- WN, (11-20)-oriented slab, thickness of about 7 Å, with substitution of the outermost W by Mo: revPBE D(E) averaged from about 0.2 eV below to about 0.2 eV above EF 0.531 states/eV per atom
- rhombohedral ordered Mg0.5Zn0.5O (10-10) surface (No. 166), 4.4 Å slab: HSE06@PBE calculated band-gap energy 2.50 eV [measured: Mg0.5Zn0.5O (alloy, P63mc): band gap 4.5 eV (film)]
- rhombohedral GeBiSbTe4 (No. 160), 2D form, 1L nanosheet: HSE06@PBE (remark: doubtful) electron affinity χ 3.98 eV
- Al2Cu (C2/m), (100) surface, 6.7 Å film: DFT-PBE workfunction 4.21 eV
- Li4H3O3Br (P21/m): DFT-PBE formation energy per atom -1.61 eV per atom
- rhombohedral Al4CuPt3 (No. 146): DFT-PBEsol length of lattice vector a 6.844 Å, c-axis lattice parameter 8.389 Å
- orthorhombic NiPtSi2 (100) surface (No. 31), 3.5 Å slab: r2SCAN+rVV10 (remark: doubtful: it includes the strain energy of another functional's geometry) γ_surf 1.92 J/m2
- tetragonal ordered In0.8Al0.2P (No. 82): DFT-PBE hole conductivity effective mass (directional harmonic mean) 0.171 mₑ, Voigt–Reuss–Hill shear modulus 34.43 GPa, Hill-averaged Young's modulus 87.45 GPa, single-crystal elastic constant C11 102.0 GPa, single-crystal elastic constant C12 40.06 GPa
- monoclinic Si2CO6 (No. 5), Sb(Si) defect, 25% Sb substitution: DFT-r2SCAN calculated widest gap in the density of states around EF 2.887 eV, calculated energy gap between occupied and unoccupied states 0.922 eV
- Ga3Al2P5 (R3m), (11-20) surface, 7.8 Å film: DFT-PBE mean nearest-neighbor separation 2.354 Å, film thickness measured between the outermost atomic centers 6.274 Å, shortest interatomic contact 2.341 Å
- tetragonal TiHfPb2O6 (No. 123): LDA+U average volume per atom 12.7 Å³/atom
- NiSi, (001)-oriented slab, around 8 Å in thickness: DFT-PBEsol workfunction 4.47 eV
- ThSi2-type BaGe2: DFT-r2SCAN (remark: doubtful: it includes the strain energy of another functional's geometry) formation energy per atom -0.56 eV per atom
- LaOI (P4/nmm), sheet, 2 layers: DFT-HSE06 VBM depth below vacuum 7.15 eV
- triclinic In4P2AsSb (No. 1), Te(Sb) defect, site fraction 1/4: DFT-PBEsol calculated energy gap between occupied and unoccupied states 0.000 eV
- tetragonal NbTaHf2C4 (110) surface (No. 123), 9.1 Å slab: DFT-PBE γ_surf 1.47 J/m2
- rhombohedral ordered CdS0.5Se0.5 (11-20) surface (No. 166), 4.0 Å slab: DFT-PBEsol (remark: doubtful: it includes the strain energy of another functional's geometry) γ_surf 0.53 J/m2
- PdNi3Si4 (Pm), neutral Si vacancy (site 2 of 4), 32-atom cell, from the pure elements: DFT-r2SCAN E_f 1.41 eV
- O2-LiCoO2 (P63mc), (11-20) surface, 7.0 Å film: MACE-MPA-0 (machine-learned potential) γ_surf 1.37 J/m2
- Ag, (0001)-oriented slab, around 12 Å in thickness: BLYP workfunction 4.10 eV
- monoclinic InSc2N3 (No. 12), C(N) defect (site 4 of 4), 8.33% C substitution: DFT-r2SCAN calculated widest gap in the density of states around EF 0.650 eV, calculated energy gap between occupied and unoccupied states 0.000 eV
- rhombohedral Zr3C2 (0001) surface (No. 167), 8.0 Å slab: DFT-PBEsol γ_surf 1.20 J/m2
- monoclinic Pb6S5Se (110) surface (No. 10), 3.7 Å slab: BLYP VBM depth below vacuum 3.90 eV
- cubic PdTe2 (No. 205): MACE-MPA-0 (machine-learned potential) average volume per atom 25.1 Å³/atom [measured: PdTe2 (P-3m1): volume 23.90 Å³/atom (113 K, diffraction)]
- orthorhombic SnGeSeTe (No. 26): DFT-PBEsol hole conductivity effective mass (directional harmonic mean) 0.256 mₑ
- β-Si3N4 (0001) surface (No. 176), 5.9 Å slab: PBE+D3(BJ) (remark: doubtful: it includes the strain energy of another functional's geometry) γ_surf 2.91 J/m2 [measured: Si3N4 (phase not stated): mean surface energy 1.8 J/m² (powder, clean, not oxidised)]
- Ga2AlSbAs2 (Imm2), (100) surface, 8.3 Å film: PBE+rVV10L (remark: doubtful: it includes the strain energy of another functional's geometry) γ_surf 0.68 J/m2
- delta′-NbN (11-20) surface (No. 194), 7.5 Å slab: r2SCAN+D3(BJ) calculated band-gap energy 0.00 eV [measured: bulk NbN (phase not stated): band gap 0 eV (a metal, no gap)]
- tetragonal Al4ZnMgO8 (No. 119), Sn(Al) defect, site fraction 1/8: DFT-PBEsol length of lattice vector a 5.836 Å, c-axis lattice parameter 8.232 Å, average distance from the dopant site to its 6 nearest neighbors 2.166 Å, atomic volume change ΔΩ/Ω0 5.411 %
- cubic SnRbCsCl6 (No. 216): DFT-PBE calculated band-gap energy 2.46 eV
- TiSi2, (001)-oriented slab, thickness of about 9 Å, with substitution of the outermost Ti by Ta: SCAN D(E) averaged from about 0.2 eV below to about 0.2 eV above EF 0.581 states/eV per atom
- monoclinic Bi2SbAsSeTe5 (No. 6), 2D form, 2L: PBE+D3(BJ) (remark: doubtful) VBM depth below vacuum 4.84 eV